PBE run on face-centered cubic palladium finished: D(E) averaged from about 0.2 eV below to about 0.2 eV above EF = 2.114 states/eV per atom, mean magnitude of the group velocity on the Fermi surface = 2.982 10⁵ m/s
PBE run on MgZn5O6 (R3), +2% biaxial strain in the (0001) plane finished: strain component in the direction normal to (0001) = -1.986 %
PBE run on MoNBr (Cmmm, No. 65), pressurized to 6 GPa finished: D(E) averaged from about 0.2 eV below to about 0.2 eV above EF = 0.722 states/eV per atom
WC run on rock-salt tin(II) selenide finished: V/N = 26.4 Å^3/atom [measured: volume = 27.27 Å³/atom (diffraction)]
CHGNet 0.3.0 (machine-learned potential) run on InGa4Al3Sb8 (R3m), at 2 GPa finished: V/N = 29.2 Å^3/atom
PW91 run on FeCo2Si (Fm-3m), -0.5% biaxial strain in the (001) plane (remark: doubtful) finished: D(E) averaged from about 0.2 eV below to about 0.2 eV above EF = 0.988 states/eV per atom, spin polarisation of the electronic states near the Fermi level = -61.03 %
PBEsol run on ordered In₀.₂₅Ga₀.₇₅Sb (P4̄m2, No. 115) (remark: doubtful: the k-mesh, or the interpolation on it, may be too coarse) finished: GH = 21.25 GPa, Young's modulus (Voigt–Reuss–Hill average) = 55.70 GPa, elastic tensor component C11 = 72.59 GPa, elastic tensor component C12 = 37.82 GPa, polycrystalline Poisson's ratio ν (Hill average) = 0.311, empirically estimated Vickers hardness = 3.209 GPa
r2SCAN run on cubic potassium metaniobate, same cell size and shape as RbNbO₃ (remark: doubtful) finished: hole effective mass (harmonic mean over directions) = 1.547 m₀
MACE-MPA-0 (machine-learned potential) run on Fe₃Co₂Ni₂ (Cm, No. 8) finished: heat of formation = 0.02 eV/atom
GFN1-xTB (tight binding) run on ordered Sn₀.₁₂₅Si₀.₈₇₅C (P3m1, No. 156) finished: hole effective mass (harmonic mean over directions) = 1.262 m₀
PBE run on NbN (Fm-3m), on the lattice of ZrN finished: B0 = 175 GPa [measured: unstrained NbN (Fm-3m): bulk modulus = 348 GPa]
PBE0@PBE run on InGa2N3 (R3), +2.4% biaxial strain in the (0001) plane, other dimensions held finished: computed direct gap Eg,dir = 2.141 eV